Calculated properties

Ba3CdZnSc2As2O5 in No. 119, (105) facet by r2SCAN (remark: may be polar) -> surface energy σ 0.9 J/m²
Mn2Co4Ga in No. 11 by r2SCAN -> average volume per atom 12 Å3/atom
Na5LaO4 in No. 59 by r²SCAN0 -> calculated Eg (direct) 4.50 eV, mass per unit volume 3.17 g cm⁻³, energy relative to competing phases 100 meV/atom
MoCr3H4 in No. 194 by PBEsol -> magnetization M 0.0 μ_B/atom
ZnMn2SiS5 in P21 by r²SCAN+rVV10 -> ΔEf -0.9 eV atom⁻¹
K4HgP2 in No. 166 by r²SCAN+rVV10 -> magnetization M 0.0 μ_B/atom
BaSrCu2S3 in No. 62 by r2SCAN -> ΔEf -1.5 eV atom⁻¹
MoSbO4 in No. 33 by r²SCAN+rVV10 -> ΔEf -1.8 eV atom⁻¹
In2SiO3 in No. 1, spin polarisation off by r2SCAN -> average volume per atom 17 Å3/atom
BaVO3 in No. 221 by constrained RPA (on r²SCAN's bands without spin) -> constrained-RPA Hund's rule coupling in the frontier d manifold 0.42 eV, ratio (cost of electron transfer between two ions)/(orbital broadening by hopping) 0.99, U/W for the frontier d manifold in the constrained random-phase approximation 1.43, cRPA Hubbard U for the frontier d bands 3.3 eV
NbPdZn2 in No. 129 by r2SCAN -> mass per unit volume 9.08 g cm⁻³, energy relative to competing phases 120 meV/atom, E_coh 3.64 eV atom⁻¹, DOS(EF) 0.51 per eV per atom
NbS in No. 187 by r2SCAN -> ΔEf -1.1 eV atom⁻¹
Ti2O3 in No. 5 by r²SCAN+U -> average volume per atom 11 Å3/atom; vs experiment: Ti2O3 (R-3c): volume = 10.53 Å³/atom (diffraction)
MnWO4(SeO3) in P21/c by r²SCAN+U+rVV10 (remark: the magnetic order is undecided) -> magnetization M 0.3 μ_B/atom
Li2C2O4·10H2O in No. 2 by r²SCAN+rVV10 -> magnetization M 0.0 μ_B/atom
BeB2C in C2 by r2SCAN -> mass per unit volume 2.26 g cm⁻³, E_coh 5.84 eV atom⁻¹, DOS(EF) 0.136 per eV per atom